Simulation summary

Experimentally, LaRu2P2 (I4/mmm) has a = 4.025, c = 10.662 Å (ThCr2Si2-type tetragonal, powder X-ray diffraction). According to GGA-PBEsol, tetragonal LaRu$_{2}$P$_{2}$ [I4/mmm] has a length of lattice vector a of 4.012 Å and a c of 10.61 Å.

At the r2SCAN meta-GGA level, tetragonal KSn$_{2}$Cl$_{5}$ [I4/mcm] shows a length of lattice vector a of 8.030 Å and a c of 14.05 Å.

At the r2SCAN+D3(BJ) level, monoclinic HfZrSn$_{2}$S$_{4}$Se$_{4}$ [C2/m] shows a length of lattice vector a of 12.18 Å, a b-axis lattice constant of 7.432 Å, a c of 8.758 Å and a β (conventional cell) of 132.4 degrees.

According to GGA-PBE, orthorhombic LaNiAlSb [Pmn2$_{1}$] has a length of lattice vector a of 4.230 Å, a b-axis lattice constant of 6.220 Å, a c of 6.862 Å, a mass per unit volume of 6.372 g/cc, an average nearest-neighbour interatomic distance of 2.696 Å and a shortest interatomic distance d$_{min}$ of 2.439 Å.

According to GGA-PBEsol, Cs4HfZrI12 [R-3m] has a length of lattice vector a of 8.159 Å, a c of 39.89 Å, a mass per unit volume of 5.034 g/cc, an average nearest-neighbour interatomic distance of 3.112 Å and an average distance between each I atom and its closest neighbour of 2.837 Å.

At the GGA-PBE level, orthorhombic Be$_{3}$ZnO$_{4}$ [Amm2] shows a length of lattice vector a of 2.799 Å, a b-axis lattice constant of 6.794 Å and a c of 7.273 Å.

According to r2SCAN meta-GGA, tetragonal Ge$_{2}$SiN$_{4}$ [I-42d] has a length of lattice vector a of 6.727 Å and a c of 6.609 Å.

At the GGA-PBE level, Se-site As in tetragonal bismuth oxyselenide [I4/mmm] (1 in 5) shows a length of lattice vector a of 3.920 Å, a c of 12.53 Å, an average distance from the dopant site to its 20 nearest neighbors of 3.583 Å and a relative change in volume per atom of 0.667 %.

In the lab, GeSb2Te4 (stable, layered, R-3m) shows a density of 6.467 g/cm³ (calculated from lattice parameters). At the r2SCAN+rVV10 level, rhombohedral GST124 [R3m] shows a length of lattice vector a of 4.247 Å, a c of 42.02 Å, a mass per unit volume of 6.274 g/cc, an average nearest-neighbour interatomic distance of 2.970 Å and an average layer spacing d$_{avg}$ of 14.01 Å.

In experiments on NiGe (Pnma), a = 5.4, b = 3.45, c = 5.85 Å (powder, X-ray diffraction, on the paper's own axes). According to r2SCAN meta-GGA, orthorhombic nickel germanide has a length of lattice vector a of 5.285 Å, a b-axis lattice constant of 3.461 Å, a c of 5.811 Å, a mass per unit volume of 8.206 g/cc, an average nearest-neighbour interatomic distance of 2.325 Å and a shortest interatomic distance d$_{min}$ of 2.325 Å.

At the GGA-PBE level, P-site C (site 2 of 3) in monoclinic Ga$_{4}$P$_{3}$N [Cm] (16.7% C) shows a length of lattice vector a of 13.45 Å, a b-axis lattice constant of 3.609 Å, a c of 6.340 Å, an average distance from the dopant site to its 4 nearest neighbors of 2.030 Å and a relative change in volume per atom of -6.643 %.

At the GGA-PBE level, S-site Sb in cubic ordered MgSe$_{0.75}$S$_{0.25}$ [Pm-3m] (1 in 4) shows a length of lattice vector a of 5.489 Å, an average distance from the dopant site to its 6 nearest neighbors of 2.906 Å and a relative change in volume per atom of 2.842 %.

At the PBE+D3(BJ) level, rhombohedral ordered InSe$_{0.5}$S$_{0.5}$ [R3m] shows a length of lattice vector a of 3.957 Å and a c of 24.51 Å.

At the GGA-PBE level, Ti4CN [Cmmm] shows a length of lattice vector a of 7.053 Å, a b-axis lattice constant of 7.056 Å, a c of 3.087 Å, a mass per unit volume of 4.701 g/cc, an average nearest-neighbour interatomic distance of 2.095 Å and a shortest interatomic distance d$_{min}$ of 2.090 Å.

Experimentally, Sr2N (R-3m) has a = 3.85 Å and a density of 3.547 g/cm³ (X-ray). According to GGA-PBEsol, Sr2N [R-3m] has a length of lattice vector a of 3.790 Å, a c of 20.67 Å, a mass per unit volume of 3.666 g/cc, an average nearest-neighbour interatomic distance of 2.576 Å and a shortest interatomic distance d$_{min}$ of 2.576 Å.

According to GGA-PBE, monoclinic WCrB$_{8}$ [C2/m] has a length of lattice vector a of 7.474 Å, a b-axis lattice constant of 2.926 Å, a c of 7.444 Å and a β (conventional cell) of 98.37 degrees.